{"formula": "Ga3AlAs4", "sg": "Pm-3m", "xc": "DFT-PBE", "formation energy per atom [eV/atom]": -0.06}
{"formula": "wurtzite ZnS", "case": "(11-20)-oriented surface, 5.8 Å slab", "xc": "DFT-r2SCAN", "average nearest-neighbor distance [Å]": 2.271, "extent of the slab's atomic coordinates along the surface normal [Å]": 4.018, "closest atom–atom distance [Å]": 2.241}
{"formula": "B2AsSb", "sg": "R3m", "case": "V_As[0] center, supercell size: 28 atoms, reference: pure elements", "xc": "PET-OMat-S (machine-learned potential)", "energy of formation [eV]": 5.43}
{"formula": "LaZnSbO", "case": "(100) film, about 8 Å thick (on the ordered crystal's own axes), with As for the outermost Sb", "xc": "WC", "VBM depth below vacuum [eV]": 2.89}
{"formula": "Mg2GeHfO6", "sg": "R3", "case": "V_Ge[0] center, 40-site supercell", "xc": "r2SCAN+rVV10", "net μ_spin per cell [Bohr magnetons]": 4, "largest atomic spin magnetic moment [Bohr magnetons]": 0.634}
{"formula": "ZrSSe", "case": "free-standing 2D crystal", "xc": "DFT-HSE06", "remark": "doubtful", "E_vac − E_CBM [eV]": 4.88}
{"formula": "PtSSe", "sg": "C2/m", "case": "sheet, 3 layers", "xc": "rev-vdW-DF2", "cleaving energy [J/m²]": 0.41}
{"formula": "GeSiO4", "sg": "I41md", "case": "Ga_Ge center, sublattice concentration 1/6", "xc": "MACE-MPA-0+D3(BJ) (machine-learned potential)", "energy of substitution [eV]": 0.62}
{"formula": "Ga7InSe8", "sg": "Pm", "xc": "PET-MAD-S 1.6+D3(BJ) (machine-learned potential)", "formation energy per atom [eV/atom]": -0.68}
{"formula": "Pt", "sg": "Fm-3m", "xc": "DFT-r2SCAN", "DOS within ~0.4 eV of EF [states/eV per atom]": 1.425, "free-carrier plasma energy averaged over all directions [eV]": 9.039, "directionally averaged resistivity–mean free path product [10⁻¹⁶ Ω m²]": 3.538, "experimental value": "plasma energy 5.1 eV"}
{"formula": "Zn2SSe", "sg": "R3m", "case": "(11-20)-oriented surface, 7.8 Å slab", "xc": "HSE06@PBE", "computed energy gap [eV]": 3.25}
{"formula": "rhombohedral BN", "case": "free-standing 2D crystal, 4 ML", "xc": "rev-vdW-DF2", "computed energy gap [eV]": 4.01, "experimental value": "BN (R3m): optical gap 6.15 eV (film, 1 layer, 4 K, deep-UV reflectance contrast)"}
{"formula": "orthorhombic Mo2C", "case": "(001)-oriented surface, 5.2 Å slab", "xc": "DFT-PBEsol", "E_surf [J/m²]": 3.17}
{"formula": "Si5C", "sg": "P-6m2", "case": "Al_Si center (site 3 of 5), sublattice concentration 1/30", "xc": "GFN1-xTB (tight binding)", "DOS within ~0.4 eV of EF [states/eV per atom]": 0.142}
{"formula": "B2NP", "sg": "R3m", "case": "V_B[0] center (next to 3 N and 1 P), 28-site supercell", "xc": "GFN1-xTB (tight binding)", "computed width of the largest electronic gap close to EF [eV]": 1.128, "computed HOMO-LUMO gap [eV]": 0.000}
{"formula": "SnSi", "sg": "Pmma", "case": "(100)-oriented surface, 10.5-Å-thick slab passivated with hydrogen", "xc": "DFT-PBE", "VBM depth below vacuum [eV]": 4.52}
{"formula": "MnNa2Cl4", "sg": "Pbam", "xc": "revPBE", "largest atomic spin magnetic moment [Bohr magnetons]": 4.521}
{"formula": "InTlS2-II", "sg": "R-3m", "case": "V_Tl[0] center, 28-site supercell", "xc": "DFT-PBEsol", "mean radial shift ⟨Δr⟩ of the defect's first neighbours (negative if inward) [Å]": 0.011, "largest host-atom relaxation distance [Å]": 0.090}
{"formula": "TiCoSi", "sg": "P-62m", "case": "(10-10) surface, 10.4 Å film", "xc": "DFT-PBE", "average nearest-neighbor distance [Å]": 2.412, "extent of the slab's atomic coordinates along the surface normal [Å]": 9.314, "closest atom–atom distance [Å]": 2.299}
{"formula": "ferroelectric orthorhombic ZrO2", "case": "(010)-oriented surface, 10.1 Å slab", "xc": "DFT (LDA)", "remark": "doubtful: it includes the strain energy of another functional's geometry", "E_surf [J/m²]": 2.10, "experimental value": "ZrO2 (phase not stated): mean surface energy 0.6 J/m²"}
{"formula": "TiNi4SiO8", "sg": "F-43m", "case": "Ga_Ni center, sublattice concentration 1/8", "xc": "DFT-PBEsol", "lattice parameter a [Å]": 8.170, "⟨dNN⟩ (dopant site, 6-fold coordination) [Å]": 1.997, "change in average atomic volume [%]": 0.824}
{"formula": "In2Ga3AlP6", "sg": "Cm", "case": "Cd substituting for In (site 2 of 2), 25% Cd", "xc": "RPBE", "computed width of the largest electronic gap close to EF [eV]": 0.895, "computed HOMO-LUMO gap [eV]": 0.000}
{"formula": "Nb2Ti4C3N3", "sg": "Pm", "xc": "DFT-PBE", "DOS within ~0.4 eV of EF [states/eV per atom]": 0.335}
{"formula": "MnFeNi", "sg": "Pmmm", "xc": "MEAM (force field)", "atomic volume [Å^3/atom]": 11.8}
{"formula": "hexagonal MoP", "xc": "WC", "remark": "doubtful: it includes the strain energy of another functional's geometry", "formation energy per atom [eV/atom]": -0.75}
{"formula": "ε-FeSi-type NiSi", "xc": "PET-OMat-S (machine-learned potential)", "atomic volume [Å^3/atom]": 11.4, "experimental value": "NiSi (Pnma): volume 12.10 Å³/atom (diffraction)"}
{"formula": "SnSi2Ge3", "sg": "Imm2", "case": "(010)-oriented surface, 6.1-Å-thick slab passivated with hydrogen", "xc": "HSE06@PBE", "E_vac − E_CBM [eV]": 3.02}
{"formula": "Co3PtPd2O6", "sg": "C2/m", "case": "(100)-oriented surface, 4.9 Å slab", "xc": "DFT-PBE", "remark": "doubtful: it includes the strain energy of another functional's geometry", "E_surf [J/m²]": 1.61}
{"formula": "La2Pd4AsP3", "sg": "Amm2", "xc": "DFT (LDA)", "DOS within ~0.4 eV of EF [states/eV per atom]": 0.311, "ΔE_mix vs. I4/mmm LaPd2As2 and I4/mmm LaPd2P2 [meV atom⁻¹]": 1.353}
{"formula": "L12 Fe3Pt", "sg": "Pm-3m", "case": "(111) surface, 8.6 Å film", "xc": "vdW-DF-cx", "remark": "doubtful: it includes the strain energy of another functional's geometry", "E_surf [J/m²]": 2.66}
{"formula": "rock salt SnTe", "sg": "Fm-3m", "case": "(001)-oriented surface, 15.7 Å slab", "xc": "revPBE", "remark": "doubtful: the k-points may have missed a band edge, or a crossing of bands", "VBM depth below vacuum [eV]": 3.94}
{"formula": "3R-WS2", "sg": "R3m", "case": "sheet, 4 layers", "xc": "DFT (LDA)", "electron effective mass [mₑ]": 0.59}